DFT results

Compound, Symmetry, System, measured, Theory, Formation energy per atom [eV per atom]
samarium oxide iodide, P4/nmm, -, -, HSE06+D3, -2.94
Mn3Cr2Si3O12 garnet, -, -, -, r2SCAN+U, -2.63
Ba2TmInSe5, Cmc21, -, -, r2SCAN+rVV10, -1.93
LuBi3O6, Ia-3, -, -, r2SCAN, -1.83
YbAuSn, P-6m2, -, -, r2SCAN+rVV10, -0.84
Bi24V2O41, P222, -, -, r2SCAN, -1.45
Cu2ZnSiSe3S, Cm, -, -, r2SCAN, -0.53
Ga2Ge2O7, C2/c, -, -, r2SCAN, -1.88
Cd4Te3Se, Pmm2, -, -, r2SCAN+rVV10, -0.56
gallium(III) nitride, -, -, formation enthalpy = -100 kJ/mol, r2SCANh, -0.68
Pb4Ti3TeO13, R3m, -, -, r2SCANh, -2.18
V2SiO5, Fddd, -, -, r2SCAN+U, -2.75
InGaTeSe, P-6m2, -, -, r2SCAN, -0.56
Nb2V2C3, C2/m, -, -, r2SCAN, -0.66
SmMg2Pt, Cmcm, -, -, r2SCAN, -0.75
Tm3Ru2Ga9, Immm, -, -, r2SCAN, -0.63
La2SnS5, Pbam, -, -, PBEsol, -1.60
rock-salt lanthanum monoselenide, -, -, "formation enthalpy = -405 kJ/mol, or -2.099 eV/atom (cubic, 298 K)", r2SCAN, -2.26
Sc2Ir5AlB2, P4/mbm, -, -, r2SCAN, -1.01
LuPtIn, P-62m, -, -, r2SCAN, -1.09
LaEuMg4, F-43m, -, -, r2SCAN+rVV10, -0.13
Co3Sn5Ge, C2/m, -, -, r2SCAN, 0.09
SmTiO3Cl, C2/m, -, -, r2SCAN, -3.38
AgBi2S3Cl, P2_1/m, -, -, r2SCAN+rVV10, -0.56
MgHg24Cd12Se36, P1, no spin, -, r2SCAN+rVV10, -0.40
Zn3TeS2, I-4m2, -, -, r2SCAN+rVV10, -0.77
NaInS2, Pna2_1, -, -, r2SCAN, -1.07
Hf5Sn2C3, R-3m, -, -, r2SCAN, -0.91
Ge2Se3, R-3m, -, -, HSE06+D3, -0.22
Rb2NaBiSe4, I-42m, -, -, r2SCAN+rVV10, -0.89
Gd6Ni12Si4H, Im-3m, -, -, r2SCAN, -0.60
lithium carbodiimide, I4/mmm, -, -, r2SCAN+rVV10, -0.78